Ge3 O8 Zn5 (Pm, no. 6)
functional: DFT-PBE
crystal density: 4.868 g/cm^3
average distance from each atom to its closest neighbor: 1.929 angstrom
cell parameter a: 8.121 angstrom
b: 3.177 angstrom
unit-cell edge length c: 8.944 angstrom
∠(a, c) of the conventional cell: 96.06 degrees

Ag1 Cl8 Cu1 In2 (P-4, no. 81)
functional: PW91
electron effective mass: 0.74 m₀

Mg5CuO6 (Cm)
functional: DFT (LDA)
net spin moment: 0.08 μB per atom

WC-type NbN
functional: DFT-PBE
bulk modulus B: 314 GPa
experiment: NbN (hexagonal epsilon, P63/mmc): bulk modulus 373 GPa (ceramic, 300 K, ultrasonic measurements)

MnTiO3-II, (0001) biaxial strain, ε = +1.5%
functional: DFT (r2SCAN)
ε⊥ (normal to the (0001) plane): -1.295 %

Co1 Hf1 Ni2 Si4 (Pm, no. 6)
functional: DFT-PBEsol
formation energy: -0.54 eV per atom

delta′-Ti2N, (001) biaxial strain, ε = +3%
functional: DFT (LDA)
DOS near EF (about ±0.2 eV): 0.486 states/eV per atom
strain energy per atom: 31.72 meV atom⁻¹
mean in-plane stress σ∥ (positive = tensile): 12.84 GPa

Co3 Mn3 Sn2 (P-4m2, no. 115)
functional: DFT (LDA)
net spin moment: 1.33 μB per atom

In1 N6 Sc4 Y1 (Cm, no. 8)
functional: PET-OMAD-S (machine-learned potential)
Hill shear modulus: 127.3 GPa
Hill-averaged Young's modulus: 311.4 GPa
Hill-averaged Poisson ratio: 0.223
aggregate compressional wave velocity VP: 8.104 km/s
S-wave velocity of the polycrystalline material: 4.841 km/s
θD from elastic constants: 698.5 K

Ru3Se4, sheet
functional: PW91
DOS near EF (about ±0.2 eV): 0.762 states/eV per atom

Pd4 Si1 V1 (Pmmn, no. 59)
functional: MACE-MPA-0 (machine-learned potential)
remark: not the ground state
volume per atom: 14.6 Å³/atom

Ni1 O14 Sr5 V4 (P1, no. 1)
functional: DFT (r2SCAN)
net spin moment: 0.25 μB per atom

Ge8 S3 Se3 Te2 (Pm, no. 6)
functional: HSE06@PBE
calculated energy gap: 0.66 eV

gamma′-Ni3Ga
functional: DFT-PBEsol
crystal density: 9.223 g/cm^3
average distance from each atom to its closest neighbor: 2.501 angstrom
cell parameter a: 3.537 angstrom
mean bond length between the Ni site and its 12 nearest neighbours: 2.501 angstrom
experiment: a = 3.582 Å (ordered Cu3Au type)

Hf1 Mg2 O6 Zr1 (Fm-3m, no. 225)
functional: AM05
remark: doubtful
directionally averaged hole effective mass (harmonic mean): 1.575 m₀

Cd3 Se1 Te2 (P3m1, no. 156)
functional: HSEsol
calculated energy gap: 1.01 eV

Ge1 Pt2 Ru2 Si3 (Pm, no. 6)
functional: DFT-PBEsol
volume per atom: 14.5 Å³/atom

C11b NbSi2, (001) biaxial strain, ε = +1%
functional: DFT (LDA)
frequency of the lowest Γ-point optical mode (negative values denote imaginary frequencies): 256.2 cm⁻¹

Ge1 Sb2 Se4 (I-4m2, no. 119), at a pressure of 1.5 GPa
functional: DFT-PBE
cell parameter a: 5.684 angstrom
unit-cell edge length c: 11.21 angstrom
crystal density: 5.798 g/cm^3
average distance from each atom to its closest neighbor: 2.809 angstrom
shortest Se–X distance (X in the first shell): 2.767 angstrom
maximum distance from Se to its first-shell neighbors: 2.852 angstrom

cubic CsPbBr3 (Pm-3m, no. 221), under uniaxial strain of -1.6% in the [111] direction
functional: DFT-PBEsol
remark: without LO-TO splitting
maximum zone-center phonon frequency (no LO-TO splitting): 93 cm⁻¹

InGa2As3 (P3m1)
functional: DFT (LDA)
volume per atom: 24.0 Å³/atom

stannite Cu2MnSnS4
functional: DFT-PBEsol
cell parameter a: 5.418 angstrom
unit-cell edge length c: 10.69 angstrom
crystal density: 4.542 g/cm^3
average distance from each atom to its closest neighbor: 2.306 angstrom
shortest S–X distance (X in the first shell): 2.274 angstrom
maximum distance from S to its first-shell neighbors: 2.455 angstrom
experiment: a = 5.506 Å (tetragonal), density 4.343 g/cm³ (tetragonal, X-ray density)

Co1 Ru1 Sn4 (P4/mmm, no. 123)
functional: MACE-MPA-0 (machine-learned potential)
Hill shear modulus: 29.94 GPa
Hill-averaged Young's modulus: 81.22 GPa
elastic stiffness coefficient c11: 128.9 GPa
elastic stiffness coefficient c12: 77.01 GPa
elastic stiffness coefficient c13: 74.53 GPa
elastic stiffness coefficient c33: 140.0 GPa

SiC (R-3m)
functional: DFT (r2SCAN)
volume per atom: 10.9 Å³/atom
experiment: SiC (R3m): volume 10.33 Å³/atom (diffraction)

Cd1 Sn1 Te2 (P4mm, no. 99)
functional: DFT (LDA)
DOS near EF (about ±0.2 eV): 0.400 states/eV per atom
mean Fermi velocity ⟨vF⟩: 4.664 10⁵ m/s

C2 Hf4 N3 Zr1 (Imm2, no. 44)
functional: DFT-PBE
maximum distance from Zr to its first-shell neighbors: 2.372 angstrom

FeIrNi2 (P-3m1)
functional: DFT-PBE
volume per atom: 12.4 Å³/atom

BiCu2PS2 (I4/mmm)
functional: DFT-PBE
remark: doubtful: it includes the strain energy of another functional's geometry
formation energy: 0.06 eV per atom

B2 V1 (P63/mmc, no. 194)
functional: DFT (LDA)
remark: doubtful: it includes the strain energy of another functional's geometry
formation energy: -0.69 eV per atom
experiment: B2 V1 (P6/mmm): formation enthalpy -203.76 kJ/mol (298 K)

P2 Pb1 Si1 (P3m1, no. 156), at a pressure of 2 GPa
functional: PBE+D3(BJ)
volume per atom: 24.1 Å³/atom

hcp Al (P63/mmc), +1% biaxial strain in the (0001) plane, other dimensions held
functional: DFT-PBE
frequency of the lowest Γ-point optical mode (negative values denote imaginary frequencies): 132.3 cm⁻¹

AsTaSe4 (Cmmm)
functional: DFT-PBEsol
crystal density: 6.580 g/cm^3
average distance from each atom to its closest neighbor: 2.557 angstrom
cell parameter a: 8.792 angstrom
b: 8.956 angstrom
unit-cell edge length c: 3.665 angstrom
mean bond length between the Se site and its 3 nearest neighbours: 2.593 angstrom